Benchmark for TlBSe3 (Cc)

Volume: calculated: r²SCAN 25.15 Å³/atom; r2SCAN+rVV10 24.03 Å³/atom; HSEsol 23.84 Å³/atom; GGA-PBE 26.33 Å³/atom | measured: 24.00 Å³/atom (diffraction)